Simulation summary

As measured, MgTe (P63mc) has a band gap of 3.49 eV (β, wurtzite, direct). TASK gives wurtzite MgTe a calculated band gap of 4.79 eV.
DFT-HSE06 gives ZrTaN2 (space group P-62m, No. 189) a calculated band gap of 0.00 eV.
DFT-r2SCAN predicts that CsH2SI (space group Pmma, No. 51) has a calculated band gap of 4.30 eV.
r2SCAN+D3(BJ)-ATM gives LaHfNbO6 (space group P-31c) (+1% biaxial strain in the (0001) plane, other dimensions held) a calculated band gap of 4.22 eV.
DFT-HSE06 predicts that MgCoB (space group P4/nmm) has a calculated band gap of 0.00 eV.
As measured, MgCsCl3 (P63/mmc) at ambient pressure has a band gap of 8.5 eV. DFT (LDA) gives cubic perovskite MgCsCl3 (at a pressure of 1 GPa) a calculated band gap of 3.55 eV.
HSE06+D3(BJ) predicts that CdYNS (space group R-3m, No. 166) has a calculated band gap of 1.45 eV.
DFT-HSE06 predicts that Au4Rb4Se2TeS (space group Imm2, No. 44) has a calculated band gap of 2.63 eV.
MS-B86bl gives YFI2 (space group P6_3/mmc, No. 194) ((11-20) in-plane biaxial strain of -3%) a calculated band gap of 2.80 eV.
DFT-HSE06 gives L21 InCu2Ti a calculated band gap of 0.00 eV.
DFT-r2SCAN gives Au2YMg (space group P6_3/mmc, No. 194) a calculated band gap of 0.00 eV.
PBEsol+SOC predicts that CdLi2SiS2Te2 (space group Fmm2, No. 42) has a calculated band gap of 0.65 eV.